First-principles data

formula  space group  case  functional  remark  result  lab value
VZrRuN3  P-6  -  GGA-PBE  -  density of states within about 0.2 eV of the Fermi level 0.567 states/eV per atom  -
Ca3SiSe  Imma  -2% biaxial strain in the (001) plane  r²SCAN  without LO-TO splitting  highest zone-center phonon frequency 294 cm⁻¹  -
Hf2Nb2TiC5  I4mm  at 6 GPa  SCAN  -  calculated band gap 0.00 eV  -
Hf2Zn  I4/mmm  -  WC  -  volume 19.1 Å³ per atom  -
TaWS4  -  ultrathin sheet, +1.5% uniaxial strain in its plane, at right angles to a shortest lattice vector, other dimensions held  MACE-MPA-0 (machine-learned potential)  without LO-TO splitting  highest zone-center phonon frequency 383 cm⁻¹  -
ordered MoSe1.25Te0.75  P3m1  -  PBE0@PBE  -  calculated smallest direct gap 1.982 eV  -
Cu6SeS5  P3m1  -  PET-MAD-S 1.6 (machine-learned potential)  -  formation energy -0.28 eV per atom  -
cubic antiperovskite Ba3NAs  -  +0.5% uniaxial strain along [111]  GGA-PBEsol  -  calculated band gap 0.00 eV  -
AuPd2Ge  Fm-3m  -  GGA-PBEsol  -  formation energy -0.24 eV per atom  -
Ag2PdSn  Pm  -  GGA-PBE  -  formation energy -0.17 eV per atom  -
Si2O3H2  R-3  -1.2% uniaxial strain along [0001]  PET-OMAD-S+D3(BJ) (machine-learned potential)  -  volume 11.5 Å³ per atom  unstrained Si2O3H2 (R-3): volume = 12.79 Å³/atom (100 K, diffraction)
AuAgCd6  R-3m  -  PET-OMAD-S (machine-learned potential)  -  elastic constant C11 113.9 GPa; elastic constant C12 72.38 GPa; elastic constant C13 58.72 GPa; elastic constant C33 126.7 GPa; elastic constant C44 7.48 GPa  -
V7Os6C8  P6/m  -  GGA-PBE  -  net magnetic moment 0.00 μB per atom  -
Li2Ca2Mg2O5  P-3m1  -  GGA-PBE  -  volume 10.9 Å³ per atom  -
WC-type niobium(III) nitride  -  +1.5% biaxial strain in the (11-20) plane  GGA-PBE  -  strain normal to the (11-20) plane -0.801 %  -
InGa2P3  I-4m2  +4.5% shear strain between [100] and [001]  HSE06@PBE  -  calculated band gap 1.80 eV  -
Be12Hf  I4/mmm  -  PET-OMat-S (machine-learned potential)  -  shear modulus (Hill average) 129.9 GPa; Young's modulus (Hill average) 287.0 GPa; elastic constant C11 349.6 GPa; elastic constant C12 -12.29 GPa; elastic constant C13 40.64 GPa; elastic constant C33 254.6 GPa  -
1T-SnSe2  P-3m1  -  PBE+D3(BJ)  -  shear modulus (Hill average) 19.64 GPa; Young's modulus (Hill average) 49.51 GPa; elastic constant C11 102.6 GPa; elastic constant C12 28.31 GPa; elastic constant C13 17.99 GPa  -
ScTaH2  Pmmm  -  PET-MAD-S 1.6 (machine-learned potential)  -  shear modulus (Hill average) 66.95 GPa; Young's modulus (Hill average) 169.7 GPa; Poisson's ratio (Hill average) 0.268; longitudinal speed of sound in a polycrystal 5.019 km/s; transverse speed of sound in a polycrystal 2.827 km/s; elastic Debye temperature 417.3 K  -
VOTe  Pmn21  on the lattice of TaOTe  GGA-PBEsol  -  net magnetic moment 0.37 μB per atom  -
GaS  P63mc  -  PBE+D3(BJ)  -  energy relative to the P-6m2 structure 0.20 meV/atom  -
Sc5Ga2N7  R-3m  -  GGA-PBE  -  volume 11.0 Å³ per atom  -
ZrSnSe4  -  ultrathin sheet  GGA-PBEsol  -  mean distance to the nearest neighbour 2.682 Å; height between the outermost atoms 3.197 Å; lattice constant a 3.711 Å; lattice constant b 6.672 Å; mean distance from the Se site to its 3 nearest neighbours 2.702 Å  -
ordered InP0.25As0.75  Pmm2  -  AM05  -  volume 28.0 Å³ per atom  -